spinel Y2CdS4 (space group Fd-3m) by DFT-HSE06 => calculated least direct gap 2.10 eV, calculated band gap with spin-orbit coupling 2.08 eV
Hg2SIBr (space group #12) by DFT-HSE06 => calculated least direct gap 2.12 eV, calculated band gap with spin-orbit coupling 1.95 eV, calculated least direct gap with spin-orbit coupling 1.97 eV
ordered Ba0.2Ca0.8Se (space group #12) by DFT-HSE06 => calculated least direct gap 3.40 eV, calculated band gap with spin-orbit coupling 2.70 eV, calculated least direct gap with spin-orbit coupling 3.30 eV
KFePd3O8 (space group #8) by DFT-HSE06 => calculated least direct gap 2.01 eV
CaNpBr6 (space group #12) by DFT-HSE06 => calculated least direct gap 3.00 eV
TlCdMnCl5 (space group #15) by r²SCAN+U+rVV10 => calculated least direct gap 4.02 eV, calculated band gap with spin-orbit coupling 3.88 eV
CaLaF5 (space group C2/c) by DFT-r2SCAN => calculated least direct gap 7.46 eV
CoFeCl4 (space group #112) by DFT-HSE06 => calculated least direct gap 3.64 eV
V3WSe8 (space group #8) by DFT-HSE06 => calculated least direct gap 0.81 eV
KBi3O4I2 (space group #38) by DFT-HSE06 => calculated least direct gap 3.07 eV, calculated band gap with spin-orbit coupling 2.05 eV, calculated least direct gap with spin-orbit coupling 2.25 eV
Bi3InO7 (space group C2221) by GW (G0W0 from HSE06) => calculated least direct gap 0.62 eV, quasiparticle weight at valence top 0.66, quasiparticle weight at conduction bottom 0.67
C12H7Cl3 (space group #2) by r²SCAN+rVV10 => calculated least direct gap 3.52 eV
CsLaGeI6 (space group #149) by DFT-HSE06 => calculated least direct gap 3.59 eV, calculated band gap with spin-orbit coupling 3.40 eV, calculated least direct gap with spin-orbit coupling 3.42 eV
CsHg2AlSe4 (space group I222) by DFT-HSE06 => calculated least direct gap 2.31 eV, calculated band gap with spin-orbit coupling 2.25 eV, calculated least direct gap with spin-orbit coupling 2.25 eV
RbLi2TaSe4 (space group #40) by DFT-HSE06 => calculated least direct gap 3.01 eV, calculated band gap with spin-orbit coupling 2.94 eV, calculated least direct gap with spin-orbit coupling 2.98 eV
anatase HfO2 by DFT-HSE06 => calculated least direct gap 6.39 eV, calculated band gap with spin-orbit coupling 6.12 eV, calculated least direct gap with spin-orbit coupling 6.34 eV; vs measured: HfO2 (monoclinic, P21/c): smallest direct gap 5.61 eV (powder, 300 K, diffuse reflectance); HfO2 (phase not stated): band gap 5.8 eV
CaMn2O4 (space group #11) by r²SCAN+U => calculated least direct gap 1.86 eV
K3Mn2SnCl9 (space group #164) by DFT-HSE06 => calculated least direct gap 4.00 eV, calculated band gap with spin-orbit coupling 3.76 eV
Na2C3O2 (space group #15) by DFT-HSE06 => calculated least direct gap 5.11 eV, calculated band gap with spin-orbit coupling 5.09 eV
Ni2ScSbO6 (space group #146) by GW (G0W0 from r²SCAN) => calculated least direct gap 3.94 eV, calculated band gap with spin-orbit coupling 3.91 eV, quasiparticle weight at valence top 0.70, quasiparticle weight at conduction bottom 0.81
K2U2SnTe6 (space group C2/m) by DFT-HSE06 => calculated least direct gap 1.42 eV
Na2PbNiF8 (space group #65) by DFT-HSE06 => calculated least direct gap 2.75 eV, calculated band gap with spin-orbit coupling 2.75 eV
Li3TaO4 (space group #12) by DFT-HSE06 => calculated least direct gap 4.28 eV, calculated band gap with spin-orbit coupling 4.21 eV, calculated least direct gap with spin-orbit coupling 4.28 eV; vs measured: Li3TaO4 (alloy, Fm-3m): smallest direct gap 4.95 eV (diffuse reflectance), band gap 4.65 eV
Cs2NpS2Cl2 (space group #139) by DFT-HSE06 => calculated least direct gap 1.75 eV